Computed values

When ZnIn2Te4 in I-4 is calculated with r²SCANh, the computed VBM–CBM gap is 1.85 eV. In experiments on it, the band gap is 1.4 eV (roughly, a direct gap, at an unstated temperature, by optical absorption). We ran DFT (r2SCAN) on Fe7Pd5 in P4/mmm and found that its computed VBM–CBM gap is 0.00 eV. When O1 Tl2 in #166 is calculated with hybrid DFT (HSE06), the computed VBM–CBM gap is 1.00 eV. When Be2 C2 Si1 in #115 is calculated with hybrid DFT (HSE06), the computed VBM–CBM gap is 1.54 eV. We ran DFT (r2SCAN) on Be1 Ca1 O4 Si1 in #2 and found that its computed VBM–CBM gap is 6.19 eV. When Au2 Ca1 F12 in #115 is calculated with DD-r²SCANH with spin-orbit coupling, the computed VBM–CBM gap is 6.37 eV. When Co20Al3B6 in Fm-3m is calculated with DFT (r2SCAN), the computed VBM–CBM gap is 0.00 eV. When Ba1 Cs1 O6 Pa1 Zr1 in #216 is calculated with DFT (r2SCAN), the computed VBM–CBM gap is 3.64 eV. When Fe2CoIr in P4/mmm is calculated with r²SCAN+rVV10, the computed VBM–CBM gap is 0.00 eV. We ran DFT (r2SCAN) on Ba1 Cr2 O8 Rb2 in #166 and found that its computed VBM–CBM gap is 3.31 eV. When MgSO3·5H2O in P1 is calculated with DFT (r2SCAN), the computed VBM–CBM gap is 5.46 eV. When KSi2N3 in C2/c is calculated with r²SCAN+rVV10, the computed VBM–CBM gap is 4.29 eV. When F1 Lu1 O1 in #166 is calculated with hybrid DFT (HSE06), the computed VBM–CBM gap is 6.87 eV. When Al1 Rh2 Ti1 in #194 is calculated with DFT (r2SCAN), the computed VBM–CBM gap is 0.00 eV. We ran r²SCAN+U on Bi2 Mn1 Ni1 O6 in #146 and found that its computed VBM–CBM gap is 1.31 eV. We ran r²SCAN+rVV10 on H1 O4 V2 in #6 and found that its computed VBM–CBM gap is 0.00 eV.